Simulation summary

Task: estimate the optB88-vdW//rev-vdW-DF2 result for ring opening of adsorbed cyclo[CCCHCHCHCH] to CCHCHCHCHC* on Ir(100) (remark: not checked against measurements).
Answer: reaction energy for separately adsorbed reactants and products 0.55 eV

Q: What does DFT-r2SCAN give for an interstitial nickel atom in beta-Ga2O3 (C2/m) (q = +2, spin state 2S = 2)?
A: The smallest eigenvalue of the on-site force-constant matrix of Ni is 13.4 eV/Å², the Ni self-force constant in the principal direction of intermediate stiffness is 17.0 eV/Å² and the on-site IFC of Ni (stiffest axis) is 22.3 eV/Å².

Task: estimate the rev-vdW-DF2//r2SCAN+rVV10 result for the reaction Mg* + 2 F* + 2 NH3(g) → Mg vacancy + Mg(NH2)2(g) + 2 HF(g) at a top Mg atom (originally bonded to 5 F) on MgF2 (110) (surface unit cell of 1.58 nm²) (remark: r2SCAN+rVV10 missed its lab check on which materials etch).
Answer: overall energy of reaction per atom etched 8.04 eV

Task: estimate the PBEsol on r2SCAN+rVV10 geometries result for a free-standing slab model of the anatase (I41/amd) TiO2 (101) surface containing 6 cation layers (2×1 surface cell, unpassivated surfaces, 2 Ga_Ti and 1 V_O per 39 Å² supercell, dopants in the first (outermost) cation layer) (remark: the same calculation in r2SCAN+rVV10 missed its lab check).
Answer: E_seg of Ga from mid-film, negative = favorable -0.280 eV per Ga

Q: What does RPBE//r2SCAN+rVV10 give for the etch step (*N)2Si(OH)2 + H2O(g) + H2O(g) → (*N)Si(OH)3 + *NH + H2O(g) (H2O breaking the Si-N back bond, with a second H2O as the proton's relay; once the site has reacted with 1 H2O; the site also has a dative bond to *NH2) on β-Si3N4(0001) (OH: 6.0 nm⁻², NH: 6.0 nm⁻²) (1.50 nm² supercell) (remark: not checked against measurements; a better way to the gas may need less; includes the relief of any strain from the step before; the surface is metastable, as it has a lower form)?
A: The desorption energy of the gas-phase product is 0.10 eV.

Task: estimate the G0W0@ωB97X-D3(BJ)//ωB97X-D3(BJ) result for gaseous MeSH (name: methanethiol) (remark: not checked against measurements).
Answer: BE of occupied level 6 (levels counted from the highest, degeneracies grouped) 21.1 eV and BE of occupied level 7 (levels counted from the highest, degeneracies grouped) 24.7 eV

Q: What does DFT-PBEsol give for Ni3Sn4 (C2/m) (Ni3Sn4-type structure, axes b < c < a, β = 105°)?
A: The a-axis lattice constant is 12.111 Å, the b is 4.037 Å, the cell parameter along the c axis is 5.188 Å and the angle between the a and c axes is 105.26 °.
As measured, it has a = 12.214, b = 4.06, c = 5.219 Å (diffraction, on the paper's own axes).

Task: estimate the ωB97M-V without VV10//ωB97X-D3(BJ) result for gaseous CoCp(chd) (name: (1,3-cyclohexadiene)(cyclopentadienyl)cobalt) (remark: not checked against measurements).
Answer: α_iso (static, electronic) 21.1 Å^3

Q: What does rev-vdW-DF2 give for the reaction Co(iPr-amd)2* → Co(CH3CH(CH2)NC(CH3)NCH(CH3)CH3)(iPr-amd)* + H* on Co/Si-terminated CoSi(100) precovered with 3.8 I per nm² (1.56 nm² cell, iPr-amd: N,N'-diisopropylacetamidinate) (remark: this method missed its lab check on clean surfaces' barriers; the barrier may be too high, as the path starts above the reactants' lowest state; the search may have missed a lower arrangement of the layer; the clean surface was searched harder than the layer; it binds differently on the clean surface)?
A: The transition-state destabilization relative to the clean surface, both energies referenced to the gas (positive = less stable) is 2.78 eV.

Q: What does HSE06 on r2SCAN+rVV10 geometries give for Zn-doped polar orthorhombic Hf0.5Zr0.5O2 (Pca2₁) with Zn on 3.12% of cation sites and charge-compensating vacancies on 1.56% of O sites (film orientation (001), biaxial strain +2%, one Zr16Hf15ZnO63 SQS, switching path: uniform, via Pbcm, oxygen through the cation planes)?
A: The computed energy gap (at the transition state) is 4.7 eV.

Task: estimate the DFT-PBEsol result for the band of the symmetric Si-Cl stretch of Cl bonded to Si (mixed with the Si-Si stretch of Si bonded to three Cl and Si; the highest in wavenumber of 3 such; one mode per cell) at the reacting site before the step O-Si(SiCl3)Cl2* + H2O → O-Si(SiCl3)Cl(OH)* + HCl (earlier: Si2Cl6 binds at O-H and loses Cl as HCl; SiCl3 = trichlorosilyl) on InGaZnO4 (amorphous, surface OH: 6.9 nm⁻²) (1.2 nm² supercell) (remark: not checked against measurements; one small patch, and a learned potential made the glass; rough, from few k-points).
Answer: integrated IR absorption intensity per cell, summed over both in-plane polarisations 66 km/mol

Q: What does DFT-r2SCAN give for a Zn atom (bonded to 3 O; to 4 O without the defect; 1.68 Å from the defect) at an O vacancy (charge 0; the missing O was bonded to 1 In, 1 Ga and 1 Zn; nearest metals Ga at 1.7 Å, Zn at 1.7 Å, In at 2.2 Å, In at 3.0 Å and Zn at 3.3 Å) in amorphous phase of In-Ga-Zn-O with 2:1:3 cation stoichiometry (remark: not checked against measurements; a learned potential made the glass; with the core hole its sign may differ)?
A: The initial-state chemical shift of the Zn 1s binding energy from its mean in the defect-free film is 0.74 eV and the Zn 1s BE shift (initial state only, same atom, defective minus pristine) is 0.86 eV.

Q: What does RPBE//rev-vdW-DF2 give for the reaction AlCpCl2* → AlCl2* + (Cp)* on Al/Cu-terminated η2-CuAl(001) (axes b < c < a) (remark: this method puts whole depositions too far uphill)?
A: The reaction energy for separately adsorbed reactants and products is 0.18 eV.

Task: estimate the harmonic transition-state theory on rev-vdW-DF2 result for the reaction CH3CH(CH3)OH* → CH3C(CH3)OH* + H* on Ru(0001) precovered with 1.9 (Cp) per nm² (1.59 nm² cell) (remark: this method missed its lab check on clean surfaces' barriers; may be too fast, as any rise to the separated fragments isn't counted).
Answer: lg(k_fwd/s⁻¹) at 200 °C 3.8, lg(k_fwd/s⁻¹) at 300 °C 5.3 and lg(k_fwd/s⁻¹) at 400 °C 6.3

Task: estimate the HSE06 ΔSCF on r2SCAN geometries result for the O atom (of those within 4 Å) whose 1s level changes most at interstitial H (charge -1) in Ga-Zn-O in the amorphous phase (Ga:Zn at. ratio 1:5) (remark: not checked against measurements; a learned potential made the glass; without the cell's charged background, about 0.2 eV higher per unit of positive charge; some sites include a lasting rearrangement of the glass; most sites probably have a lower form).
Answer: average O 1s binding energy shift of 27 sites with respect to the O average in the defect-free film -0.35 eV, Eb(O 1s, lowest of 27 sites) − Eb(O 1s, defect-free film mean) -1.08 eV, highest O 1s core-level shift among 27 sites, relative to the mean O 1s binding energy of the defect-free film 0.79 eV, mean O 1s binding-energy shift of the 7 sites coordinated by 1 Ga and 3 Zn, referenced to the mean for O in the defect-free film 0.12 eV, average O 1s binding energy shift of the 6 O atoms coordinated by 3 Zn, with respect to the O average in the defect-free film -0.84 eV and average O 1s binding energy shift of the 9 O atoms coordinated by 4 Zn, with respect to the O average in the defect-free film -0.50 eV

Task: estimate the r2SCAN on HSE06 geometries result for a fluorine–yttrium defect pair (F_O–Y_Zr) in ordered Hf0.5Zr0.5O2 (Pc) (polar orthorhombic phase, Hf and Zr in alternate (001) planes, charge +1, spin 1/2, on the O site with 1 Hf and 2 Zr at a mean 2.11 Å, about C1 symmetry, nucleus: Hf with 7 O at 2.09 to 2.24 Å, 2.12 Å from the atom with the most spin) (remark: a lower, rearranged state exists; the isotropic part lacks core polarization).
Answer: ¹⁷⁷Hf Fermi contact hyperfine interaction -18.1 MHz and ¹⁷⁷Hf dipolar HFC A_dip (A∥ = A_iso + 2A_dip) -0.56 MHz

Task: estimate the DFT-r2SCAN result for a near-interface interstitial O atom in the Al2O3-on-GaN(0001) stack (0.0 Å into the GaN from interface 2, the N face, (000-1), of GaN against Al2O3, bonded to 3 Ga at charge +2, bonded to 3 Al at charge -2) (remark: one site in one model; includes a wider rearrangement of the stack; the defect moves or rebonds away from this site; not converged with the cell's size; its depth differs with its charge; the same calculation in HSE06 missed its lab check).
Answer: effective Hubbard correlation energy U of the defect at charge 0 1.14 eV

Task: estimate the DFT-r2SCAN result for the substitutional Mn-Mn pair on Al sites in cubic RuAl (Pm-3m) (CsCl type, 108-site supercell, r = 5.18 Å (lattice-site distance 5.17 Å), 1 common host neighbour, ferromagnetic configuration) (remark: not checked against measurements; the lone Mn would take another site where the host is poor in Ru).
Answer: binding energy (positive for attraction) -0.005 eV

Q: What does optB88-vdW on rev-vdW-DF2 geometries give for an ordered monolayer of the alcohol C8H18O (R-OH → RO* + ½ H2, R = octyl) on clean tantalum (110) surface (remark: this kind of calculation missed its lab check)?
A: The grafting density σ with minimum energy per molecule (σ = 3.72, 4.35 or 5.21) is 3.72 molecules/nm².

Q: What does r2SCAN+rVV10 on rev-vdW-DF2 geometries give for an ordered monolayer of the sulfonic acid C4H10O3S (R-SO3H → RSO3* + ½ H2, R = butyl) on clean rhodium (111) surface (coverage 3.22 molecules nm⁻², 1 per surface cell) (remark: not checked against measurements)?
A: The SAM formation energy per molecule vs the unfunctionalized surface and gas-phase precursor (negative if exothermic) is -1.76 eV and the surface work function prior to functionalisation is 5.25 eV.

Q: What does DFT-r2SCAN give for polar orthorhombic (Pca21) ZrO2 with Y on 12.5% of the cation sites, Si on 6.25% of the cation sites and compensating vacancies on 3.12% of the O sites (stress-free, one quasi-random Zr26Y4Si2O62 cell)?
A: The direction-averaged clamped-strain static permittivity is 29.5, the static dielectric constant along the long a axis at fixed strain is 22.8, the low-frequency dielectric constant along [010], clamped cell is 27.5 and the static k value along the polar c axis at fixed strain is 38.3.

Task: estimate the HSE06 on r2SCAN geometries result for a Ga atom (bonded to 4 O; to 5 O without the defect; 2.13 Å from the defect) at an O vacancy with one H 2.4 Å away (charge -1; as H on metal; the missing O was bonded to 2 Ga and 1 Zn; the metals nearest to the vacant site are Ga at 1.5 Å, Zn at 1.7 Å, Ga at 2.1 Å, Ga at 2.6 Å and Ga at 2.9 Å) in Ga-Zn-O in the amorphous phase (Ga:Zn at. ratio 5:1) (remark: such values missed their lab check; a learned potential made the glass; metals trap two of the electrons).
Answer: ⁷¹Ga NMR quadrupolar coupling parameter C_Q -25.7 MHz

Q: What does HSE06 on r2SCAN geometries give for an O atom (bonded to 1 Ga and 3 Zn; 2.88 Å from the defect) at interstitial H (charge -1; as a hydroxyl; nearest metals Zn at 2.2 Å, Zn at 2.3 Å, Ga at 2.4 Å, Ga at 2.5 Å and Zn at 2.6 Å) in amorphous Ga-Zn oxide (Ga:Zn = 1:1) (remark: such values missed their lab check; a learned potential made the glass; metals trap two of the electrons; includes a lasting rearrangement of the glass)?
A: The ¹⁷O quadrupole coupling constant (C_Q) is -2.82 MHz.

Q: What does r2SCAN on HSE06 geometries give for a carbon–silicon defect pair (C_N–Si_B) in c-BN (charge +1, spin 1/2, about C3v symmetry, nucleus: N with 4 B at 1.56 to 1.58 Å, 2.43 Å from the atom with the most spin, mean of 3 alike) (remark: probably depends on the cell's size)?
A: The CQ(¹⁴N) is 0.39 MHz and the spin density integrated over the atom's Voronoi cell is 0.057 electrons.

Task: estimate the DFT-r2SCAN result for an O atom (bonded to 4 In; 2.78 Å from the defect) at an O vacancy holding two H (charge +2; as one H on metal and a hydroxyl; the missing O was bonded to 4 In; nearest metals In at 2.1 Å, In at 2.3 Å, In at 2.3 Å, In at 2.6 Å and Ga at 3.5 Å) in amorphous phase of In-Ga-Zn-O with 3:1:2 cation stoichiometry (remark: not checked against measurements; a learned potential made the glass; without the cell's charged background, about 0.2 eV higher per unit of positive charge; with the core hole its sign may differ).
Answer: initial-state chemical shift of the O 1s binding energy from its mean in the defect-free film 0.13 eV and O 1s BE shift (initial state only, same atom, defective minus pristine) 0.30 eV

Q: What does r2SCAN-D4/SMD//B3LYP-D4 give for the rupture of the Si–N bond of SiF3-N(SiH3)2 (a model cluster for silicon nitride) by a water molecule with the aid of the F⁻ anion in aqueous solution (microsolvated by 3 extra waters, 1 mol/L etchant, associative route) (remark: this method missed its lab check; another of the molecules may react from a side branch more easily; ωB97M-V's Si-N barriers are far below those from measured etch rates)?
A: The effective activation Gibbs energy at 25 °C (maximum rise above the lowest preceding minimum, reactants included) is 55.1 kJ mol⁻¹.

Q: What does HISS give for an As dangling bond (backed by one As, one Ga and one In) near the interface of Al2O3 on As-terminated In0.5Ga0.5As(001) (1.3 Å into the In0.5Ga0.5As from interface 1, the upper As-terminated (001) face of In0.5Ga0.5As against Al2O3, total charge 0, reaction: As-H + NH3 → As-NH2 + H2) (remark: one path at one site in one model; may include a change elsewhere in the stack; not checked against measurements)?
A: The activation barrier in the forward direction is 2.44 eV, the ETS − EFS is 1.15 eV and the reaction energy, ΔE is 1.29 eV.

Q: What does r2SCAN on HSE06 geometries give for a magnesium–nitrogen defect pair (Mg_C–N_C) in cubic C (Fd-3m) (charge +1, spin 1, about C3v symmetry, nucleus: N with 3 C at 1.49 Å and 1 Mg at 1.80 Å, part of the defect, 3.02 Å from the atom with the most spin) (remark: in a test radical the isotropic part was over 25% off the all-electron value)?
A: The a_iso(¹⁴N) is -1.49 MHz and the dipolar hyperfine coupling T of ¹⁴N (A∥ = A_iso + 2T) is -0.02 MHz.

Task: estimate the ωB97M-V/SMD//B3LYP-D4 with 12 explicit outer waters result for the dissociation step [Y(SO4)(H2O)7]⁺ = [Y(SO4)(OH)(H2O)6] + H⁺ (aqueous) (ligand, in any protonation state: sulfate) (remark: this method missed its lab check; the method's mean absolute error on like measurements is 1.6 log units).
Answer: −log Ka at 25 °C 6.2 and ΔG° of reaction at 25 °C 35.2 kJ mol⁻¹

Task: estimate the RPBE result for hexagonal WC (P-6m2) (WC prototype, fully relaxed shear in the (11-20)[0001] slip system).
Answer: true shear stress τ at γ = 1.4% 4.08 GPa, true shear stress τ at γ = 3.5% 10.1 GPa, true shear stress τ at γ = 7% 19.5 GPa, true shear stress τ at γ = 10.5% 27.7 GPa, true shear stress τ at γ = 14% 33.8 GPa and true shear stress τ at γ = 17.5% 37.1 GPa

Task: estimate the DFT-r2SCAN result for Si at the Σ7 (111) twist grain boundary in fcc Cu (one solute atom per 1.16 nm²) (remark: only its sign was checked against measurements).
Answer: Rice-Wang change in cleavage work per impurity atom (negative when embrittling), impurity at its minimum-energy site on either cleaved surface -0.35 eV and W_sep(segregated) − W_sep(clean), solute at the lowest-energy site on either fracture surface -0.05 J/m2

Task: estimate the DFT-HSE06 result for a Si monovacancy near the interface between HfO2 and Si(001) (8.5 Å into the Si from interface 2, the lower (001) face of Si against HfO2, at a site bonded to 4 Si) (remark: one site in one model; a nearby site is lower; a lower state of another sort isn't counted; this method missed its lab check).
Answer: effective Hubbard correlation energy U of the defect at charge +1 0.35 eV, effective Hubbard correlation energy U of the defect at charge 0 0.66 eV and effective Hubbard correlation energy U of the defect at charge -1 0.29 eV